Computed values

Zn2GeSiN4 (Pc), (001) biaxial strain, ε∥ = +2.25%, ε⊥ = 0
functional: HSE06@PBE
calculated Eg^dir: 3.844 eV

SbNbO4 (Cmmm), at 12 GPa
functional: PET-OMat-S (machine-learned potential)
atomic volume: 13 Å3/atom
expt.: SbNbO4 (Pna21) at ambient pressure: volume 13.47 Å³/atom (diffraction)

Al2PSb (P3m1), -0.5% strain applied along the [11-20] axis
functional: PBEsol
atomic volume: 24 Å3/atom

InGa5N6 (P3m1)
functional: r2SCAN
CBM effective mass: 0.16 m_0

PdFeCoNi (Pmmm)
functional: PBE
lattice parameter a: 3.621 Å
cell length b: 3.635 Å
c-axis length: 3.754 Å
volumetric mass density: 9.403 g/cm^3
mean nearest-neighbour distance: 2.566 Å

Ti2NCl (P-6m2)
functional: PET-OMAD-S (machine-learned potential)
remark: without LO-TO splitting
highest-frequency Γ mode without LO–TO splitting: 487 1/cm

α-molybdenum diboride
functional: BLYP
density of states N(E) averaged over approximately EF ± 0.2 eV: 0.554 states/eV per atom
Fermi velocity averaged over the Fermi surface: 5.845 10⁵ m/s
G_VRH: 148.8 GPa
E_VRH: 377.4 GPa
second-order elastic constant C11: 562.6 GPa
second-order elastic constant C12: 118.9 GPa
expt.: MoB2 (phase not stated): Young's modulus 569 GPa

ZnZrH6 (R-3m), external pressure of 20 GPa
functional: LDA
remark: doubtful
density of states N(E) averaged over approximately EF ± 0.2 eV: 0.079 states/eV per atom